Computed values

In the lab, unstrained SnS2 (CdI2 type (C6), P-3m1) shows a smallest direct gap of 2.88 eV (direct transition, optical absorption).
Q: What does LDA (VWN) give for 2H-SnS2 (P-3m1) (+0.5% biaxial strain in the (0001) plane)?
A: The theoretical minimum direct band gap is 1.293 eV.

Measurements on TiO2 (P42/mnm) find a volume of 10.40 Å³/atom (diffraction).
Q: What does GGA-PBEsol give for titanium dioxide (#154)?
A: The cell volume per atom is 19.7 Å^3/atom.

Task: estimate the GGA-PBEsol result for a two-dimensional (2D) nanosheet of tungsten diselenide.
Answer: E_vac − E_VBM 5.15 eV

Measurements on NbTe2 (monoclinic, distorted octahedral, C2/m) find a density of 7.37 g/cm³.
Q: What does PBE+D3(BJ) give for niobium ditelluride (#205)?
A: The mass density is 7.347 g cm⁻³, the mean nearest-neighbour distance is 2.798 Å, the a is 6.802 Å and the minimum distance from Nb to any other atom is 2.798 Å.

Task: estimate the LDA result for Ti3CN2 (#164) (remark: without LO-TO splitting).
Answer: highest Γ-point phonon frequency 679 cm^-1

Task: estimate the GGA-PBEsol result for a two-dimensional (2D) nanosheet of MoReS2Te2 (+2.4% uniaxial strain along the shortest lattice vector, other dimensions fixed).
Answer: mean nearest-neighbour distance 2.485 Å, geometric thickness (center to center of the outermost atoms) 3.549 Å, min. Mo–1NN distance 2.401 Å and longest Mo bond length in the first coordination shell 2.467 Å

Task: estimate the GGA-PBE result for CoAg2Cu2 (#160).
Answer: net magnetic moment μ 0.33 μB per atom

Task: estimate the GGA-PBEsol result for In3As2Sb (P2/m).
Answer: cell volume per atom 24.3 Å^3/atom